1. BiNbO4 in C2/c, +1% biaxial strain in the (001) plane: MACE-MPA-0 (machine-learned potential) V/N 14 Å3/atom [experiment: unstrained BiNbO4 (P-1): volume = 13.55 Å³/atom (diffraction)]